Compound, Symmetry, System, Theory, Remark, Result, lab value
ordered Ta0.5Nb0.5C, P-6m2, -, GGA-PBE, -, DOS within ~0.2 eV of E_F 0.450 states/eV per atom; mean carrier speed at the Fermi energy 5.915 10⁵ m/s, -
sphalerite (ZnS), -, "(110) face, 9.5 Å film", PET-OMAD-S (machine-learned potential), -, surface formation energy 0.51 J/m², -
zinc blende AlN, -, "Mg_Al, 1 in 16", PBE+D3(BJ), -, calculated widest band gap in the vicinity of the Fermi level 3.295 eV; calculated ε(lowest unoccupied) − ε(highest occupied) 0.000 eV, "undoped AlN (zinc blende, F-43m): band gap = 5.34 eV (indirect)"
Janus PtSSe, P3m1, -, LDA (VWN), -, mean carrier speed at the Fermi energy 4.123 10⁵ m/s, -
MgLa6Al, P4/mmm, "neutral Al vacancy, 32-atom cell", r²SCAN, -, DOS within ~0.4 eV of E_F 1.325 states/eV per atom, -
rock salt RbCl(001), -, 13.1 Å film, PET-OMat-S+D3(BJ) (machine-learned potential), -, surface formation energy 0.19 J/m², -
WReS4, Cm, "sheet, 1 layer", PBE+D3(BJ), -, mean nearest-neighbor separation 2.394 angstrom; z_max − z_min of the atomic positions 3.308 angstrom; lattice parameter a 3.110 angstrom; b lattice parameter 5.487 angstrom, -
Ag2In(11-20), R-3m, 6.3 Å film, GGA-PBE, -, mean nearest-neighbor separation 2.879 angstrom; separation of the film's two opposite outermost atomic planes 5.434 angstrom; shortest interatomic contact 2.836 angstrom, -
Mo2S3Se, C2/m, "sheet, 2 layers", HSE06@PBE, -, IP 5.83 eV, -
ordered Al0.5Ga0.5P0.5As0.25Sb0.25(010), Cm, 10.0 Å film, GGA-PBEsol, -, conduction band minimum below the vacuum level 4.50 eV, -
MgAl2TiO6, P-3m1, "Vac_O⁰ (next to 1 Al), 40-atom cell, from the pure elements", r²SCAN, -, defect formation energy 5.83 eV, -
TiZrCN, P4/mmm, "Pb substituting for Ti, 1 in 8", r²SCAN, -, lattice parameter a 3.245 angstrom; c-axis lattice parameter 4.491 angstrom; mean distance between the dopant and its 6 nearest neighbours 2.496 angstrom; lattice volume change on a per-atom basis 3.776 %, -
wurtzite MgTe(10-10), -, 12.0 Å film, GGA-PBE, -, IP 5.81 eV, -
Ru4Pb4O13, I-4m2, "Vac_Pb⁰, 42-atom cell, from the pure elements", SevenNet-l3i5 (machine-learned potential), -, defect formation energy 2.11 eV, -
Pd3CuSn4(10-10), P-3m1, 7.1 Å film, GGA-PBE, doubtful, DOS within ~0.2 eV of E_F 0.501 states/eV per atom, -
Si(001), -, "4.1 Å film, hydrogen-capped", GGA-PBE, -, conduction band minimum below the vacuum level 3.23 eV, -
GeSi5C6, P3m1, "C_Ge⁰, 48-atom cell, from the pure elements", GGA-PBEsol, -, defect formation energy 2.13 eV, -
BiSbTe3, R3m, -, r²SCAN+D3(BJ), doubtful: it includes the strain energy of another functional's geometry, formation enthalpy -0.19 eV/atom, -
ordered In0.25Ga0.75As(010), Cm, 4.1 Å film, GGA-PBEsol, -, mean nearest-neighbor separation 2.434 angstrom; separation of the film's two opposite outermost atomic planes 2.860 angstrom; shortest interatomic contact 2.411 angstrom, -
ordered Sc0.5Ga0.25Al0.25N, R3m, "Vac_N⁰ (next to 6 Sc), 32-atom cell, from the pure elements", PET-OMAD-S (machine-learned potential), -, defect formation energy 4.37 eV, -
Hf5Nb3N8, P2/m, "Vac_Nb⁰ (site 1 of 2), 32-atom cell", GGA-PBE, -, DOS within ~0.4 eV of E_F 0.268 states/eV per atom, -
In2GaAl3Sb5As, Cm, -, HSE06@PBE, -, calculated band-gap energy 0.83 eV, -
Zr2SSe3, Cm, -, r²SCAN+D3(BJ), doubtful, effective mass of electrons 0.55 mₑ, -
PVO4, I-4, -, GGA-PBE, -, atomic volume 17.4 Å³ per atom, PVO4 (Cmcm): volume = 10.65 Å³/atom (diffraction)
AuInSb, Amm2, -, MACE-MPA-0 (machine-learned potential), doubtful: it relaxed to a cell whose proportions differ from the given one's by over 8%, maximum zone-centre vibrational frequency of the computational cell 126.0 1/cm, -
Pb3BiSb5Te12, -, 2D form, GGA-PBE, -, IP 5.23 eV, -
hexagonal graphite (C), -, "2D form, 2 layers", LDA, -, energy of cleavage 0.15 J/m², -
SrSnS3, Pnma, "Vac_Sn⁰, 40-atom cell, from the pure elements", r²SCAN+D3(BJ)-ATM, doubtful: it includes the strain energy of another functional's geometry, defect formation energy 3.96 eV, -
ordered Ta0.5Nb0.5As0.5P0.5, Imm2, -, SevenNet-0 (machine-learned potential), -, atomic volume 17.1 Å³ per atom, -
ordered In0.6Al0.4P, I-4m2, -, GGA-PBEsol, -, formation enthalpy -0.34 eV/atom, -
TiCo2NiSi2, Pmc2_1, "Al_Si (next to 5 Co, 3 Ni, 2 Si and 2 Ti), 12.5% Al", GGA-PBE, -, DOS within ~0.4 eV of E_F 0.678 states/eV per atom, -
CuZnCdScS4, I-4, -, GGA-PBE, -, atomic volume 22.1 Å³ per atom, -